Simulation summary

compound & symmetry & system & theory & remark & result & experiment \\
\hline
La4Ni2Rh & Fdd2 & - & r2SCAN & - & free-carrier plasma frequency 2.2 eV; RMS Fermi speed 0.22 ×10⁶ m/s; D(EF) including both spins 0.97 per eV per atom; electron-phonon coupling parameter λep 1.39; electron-phonon coupling parameter for transport 1.34; phonon energy at which the cumulative transport electron-phonon coupling reaches half its total 6.9 meV & - \\
C6H4CdN4S2 & P21/m & holes & r2SCAN + spin-orbit coupling & - & thermopower at 900 K for a doping level of 1e+18 cm⁻³ 770 uV/K; thermopower at 900 K for a doping level of 1e+19 cm⁻³ 571 uV/K; thermopower at 900 K for a doping level of 1e+20 cm⁻³ 373 uV/K; thermopower at 900 K for a doping level of 1e+21 cm⁻³ 174 uV/K & - \\
rutile NiF2 & P4_2/mnm & - & r2SCAN+U & - & frequency of the highest phonon mode 550 cm-1; maximum longitudinal phonon frequency at the Gamma point 550 cm-1; mean phonon frequency 292 cm-1; Debye temperature from the mean phonon frequency 561 K; largest gap in the phonon spectrum 0 cm-1; phonon zero-point energy EZP 54.4 meV per atom & Debye temperature = 461.9 K (rutile, 300 K, from elastic constants, from Hill average sound velocities at room temperature, ultrasonic pulse) \\
Co(CH4N2S)2(SCN)2 & P-1 & - & r2SCAN+rVV10 & - & vibrational contribution to the free energy at 50 K 176 meV per atom; vibrational contribution to the free energy at 100 K 174 meV per atom; vibrational contribution to the free energy at 200 K 165 meV per atom; vibrational contribution to the free energy at 298 K 152 meV per atom; vibrational contribution to the free energy at 600 K 85 meV per atom; vibrational contribution to the free energy at 1000 K -47 meV per atom & - \\
PbGaO(BO3) & Pnma & - & r2SCAN & - & V/N 12.3 Å³ per atom & volume = 12.14 Å³/atom (299 K, diffraction) \\
SrTe2 & I4/mcm & hole-type charge carriers & r2SCAN + spin-orbit coupling & The undoped crystal's own electrons and holes change the coefficient by 10 μV/K or more up to 10¹⁸ per cm³ at 600 K and up to 10¹⁹ at 900 K, and the second set's often at heavier doping and lower temperature too. Those values, of which some even have their sign reversed, hang on the gap, and on giving electrons and holes the same relaxation time. r2SCAN usually makes a gap too narrow. HSE06 gives these bands a gap of 0.84 eV & thermopower at 600 K for a doping level of 1e+18 cm⁻³ 239 uV/K; thermopower at 600 K for a doping level of 1e+19 cm⁻³ 290 uV/K; thermopower at 600 K for a doping level of 1e+20 cm⁻³ 125 uV/K & - \\
Sm2OSeF2 & P63/m & - & r2SCAN & - & averaged Sm self-IFC 197 N/m; averaged O self-IFC 169 N/m; averaged Se self-IFC 103 N/m; averaged F self-IFC 97 N/m & - \\
La3TiP5 & P6_3/mcm & conduction-band electrons & HSE06 + spin-orbit coupling & - & thermopower at 300 K for a doping level of 1e+18 cm⁻³ 6 uV/K; thermopower at 300 K for a doping level of 1e+19 cm⁻³ 6 uV/K; thermopower at 300 K for a doping level of 1e+20 cm⁻³ 7 uV/K; thermopower at 300 K for a doping level of 1e+21 cm⁻³ 15 uV/K & - \\